First-principles data

When TiSn2O4 [No. 135] (+3% uniaxial strain along [110], other dimensions held) is calculated with AM05, the calculated lowest direct band-gap energy E_dir is 1.145 eV. Experiment gives unstrained TiSn2O4 (P42/mbc) a band gap of 1.5 eV (powder, surface photovoltage spectroscopy). When high tridymite (silica) (+1.5% shear strain between [11-20] and [0001]) is calculated with HSE06, the calculated lowest direct band-gap energy E_dir is 7.184 eV, the E(ε) − E(0) is 0.586 meV/atom and the σ_shear is 0.740 GPa. In experiments on unstrained SiO2 (P42/mnm), the optical gap is 8.75 eV (single crystal, 290 K, optical absorption threshold). When scandium niobate [No. 65] (+0.8% uniaxial strain along [100]) is calculated with GW (G₀W₀@r2SCAN), the calculated lowest direct band-gap energy E_dir is 3.682 eV. In experiments on unstrained ScNbO4 (monoclinic wolframite-type, P2/c), the band gap is 4.8 eV (powder, UV-vis diffuse reflectance). We ran DD-RSH-CAM on C10H9N3 [P-1] and found that its calculated lowest direct band-gap energy E_dir is 5.284 eV. When ordered In0.8Ga0.2N [No. 82] (-1.2% biaxial strain in the (001) plane) is calculated with HSE06, the calculated lowest direct band-gap energy E_dir is 0.896 eV, the E(ε) − E(0) is 2.292 meV/atom and the mean in-plane stress (negative in compression) is -2.129 GPa. In experiments on In0.8Ga0.2N (alloy, P63mc), the band gap is 0.98 eV (film, 10 K, photoluminescence). We ran DD-r2SCANH on ordered Zn1.5Cd0.5GaNO2 [No. 1] (+1.5% uniaxial strain along [100]) and found that its calculated lowest direct band-gap energy E_dir is 2.330 eV. When NbLi7O6 [No. 146] (+2% biaxial strain in the (11-20) plane, other dimensions held) is calculated with HSE06@PBE, the calculated lowest direct band-gap energy E_dir is 5.961 eV. We ran MGGAC on cesium uranyl chloride [No. 12] (+2.25% biaxial strain in the (001) plane) and found that its calculated lowest direct band-gap energy E_dir is 2.449 eV.